Crystal; Symmetry; System; observed; Method; Calculated minimum direct band gap [eV]
1T-hafnium diselenide; P-3m1; uniaxially strained by +0.5% along [0001]; unstrained HfSe2 (1T, P-3m1): smallest direct gap = 2.02 eV (reflectivity); LDA (VWN); 1.317